WMoS3Se, sheet by r2SCAN+rVV10 (remark: doubtful) → CBM depth below vacuum 4.13 eV
wurtzite ZnS (P6₃mc), biaxially strained by -2.4% in the (0001) plane by HSE06@PBE → theoretical lowest direct band-gap energy E_dir 3.456 eV [measured: unstrained ZnS (2H, P63mc): band gap = 3.91 eV (2 K, gap at Gamma)]
ordered SnS₀.₈Se₀.₂ (Immm), biaxially strained by -2% in the (001) plane by PET-MAD-S 1.6 (machine-learned potential) → E_strain 6.401 meV per atom, mean in-plane stress σ_∥ (positive = tensile) -2.039 GPa
ordered Zr₀.₅Hf₀.₅N (P4/mmm) by HSEsol → theoretical band gap E_g 0.00 eV
AgLi₂Sb (F4̄3m) by DFT (PBEsol) → theoretical lowest direct band-gap energy E_dir 0.257 eV
ordered Hf₁.₅Ti₁.₅N₂O₃ (Cm), biaxially strained by +2.4% in the (001) plane by DFT (PBEsol) (remark: doubtful) → hole conductivity effective mass (directional harmonic mean) 0.951 m_0
GaIn₅Sb₆ (Pm), uniaxial strain ∥ [010]: +2.4%, transverse dimensions constant by DFT (PBEsol) → theoretical band gap E_g 0.00 eV
1T-SnSe2 (P-3m1), +2.25% uniaxial strain along [11-20] by hybrid DFT (HSE06) → theoretical band gap E_g 0.66 eV [measured: SnSe2 (P-3m1): band gap = 1.0 eV (n-type)]
ordered Sc₂Te₁.₅Se₁.₅, atomically thin sheet by LAK → CBM depth below vacuum 4.68 eV
SiSn (Pm-3m) by MACE-MPA-0 (machine-learned potential) → volume per atom 21.4 Å3/atom
ReSnS₂Te₂ (P6̄m2) by DFT (PBE) → average DOS within approximately ±0.2 eV of the Fermi level 0.556 states/eV per atom, spin polarisation in the vicinity of the Fermi level 6.55 %, largest atomic spin magnetic moment 0.191 μB
ScCu2AlO4 (P-3m1) by PBE+U+D3(BJ)-ATM → electron effective mass m* 0.54 m_0
Ti₂BiKSe₆ (P4/mmm) by MACE-MPA-0 (machine-learned potential) → E_form -0.75 eV per atom
SnZrS₂Se₂ (Pm) by DFT (PBE) (remark: doubtful: it includes the strain energy of another functional's geometry) → E_form -0.84 eV per atom
Na2PNO6 (Pm) by SevenNet-0 (machine-learned potential) → lowest optical-branch frequency at the BZ center (negative for an imaginary mode) 25.52 1/cm
CoV2S2Se2 (Cm), +0.5% biaxial strain in the (001) plane by DFT (LDA) → unit-cell edge length a 12.09 angstrom, b-axis lattice constant 3.242 angstrom, c 5.818 angstrom, ρ 6.225 g/cm^3, average nearest-neighbor distance 2.296 angstrom, minimum distance from V to its nearest neighbors 2.259 angstrom
SbO₂F (P4₂/mmc) by DFT (PBEsol) → volume per atom 14.8 Å3/atom
ilmenite NiTiO3 (R-3), -1.2% biaxial strain in the (0001) plane by DFT (PBE) → out-of-plane strain ε_⊥ for the (0001) orientation 1.091 %
ReMoS₂Se₂ (P6̄m2) by optB88-vdW → volume per atom 19.3 Å3/atom
ZrWO5 (Pmn21) by TPSS (remark: doubtful: it includes the strain energy of another functional's geometry) → E_form -2.56 eV per atom
BiNaO₂ (R3̄m) by DFT (LDA) → theoretical band gap E_g 0.91 eV
VTaZrSc (Pmm2), biaxially strained by +2.25% in the (001) plane by revPBE → average DOS within approximately ±0.2 eV of the Fermi level 1.166 states/eV per atom, average Fermi velocity 2.992 10⁵ m/s
AlGa₅P₆ (P3m1) by DFT (PBEsol) → volume per atom 20.2 Å3/atom
Zn₂Ru₃FeSi₂ (I4mm) by DFT (PBE) → DOS at the Fermi level 0.818 states/eV per atom, spin polarisation in the vicinity of the Fermi level -55.57 %, largest atomic spin magnetic moment 1.709 μB
Al₂RuCo (P4/mmm), uniaxially strained by +1.5% along [001] by DFT (PBEsol) → mean transverse strain ε_trans -0.458 %
cubic SnSrO₃ (Pm3̄m) by SevenNet-0 (machine-learned potential) → E_form -2.22 eV per atom
anti-CdI2-type Ag₂O, biaxially strained by +4.5% in the (0001) plane by PET-MAD-S 1.6 (machine-learned potential) → volume per atom 14.7 Å3/atom [measured: unstrained Ag2O (Pn-3m): volume = 17.98 Å³/atom (diffraction)]
Cd2Al3GaS8 (C2), +1.5% biaxial strain in the (010) plane by DFT (r2SCAN) → volume per atom 22.9 Å3/atom
HfSSe (P3m1), ε_biax = +2% in the (0001) plane, all other strains zero by PET-OMAD-S+D3(BJ) (machine-learned potential) (remark: without LO-TO splitting) → highest phonon wavenumber at q = 0 (without LO–TO splitting) 290 1/cm
InSc₅N₆ (P3̄m1) by MACE-MPA-0 (machine-learned potential) → E_form -1.58 eV per atom
fluorite-type CoSi2 (Fm-3m), +2% biaxial strain in the (001) plane by GFN1-xTB (tight binding) → lowest optical-branch frequency at the BZ center (negative for an imaginary mode) 272.9 1/cm
wurtzite AlSb by DFT (LDA) → volume per atom 28.8 Å3/atom [measured: AlSb (F-43m): volume = 28.86 Å³/atom (diffraction)]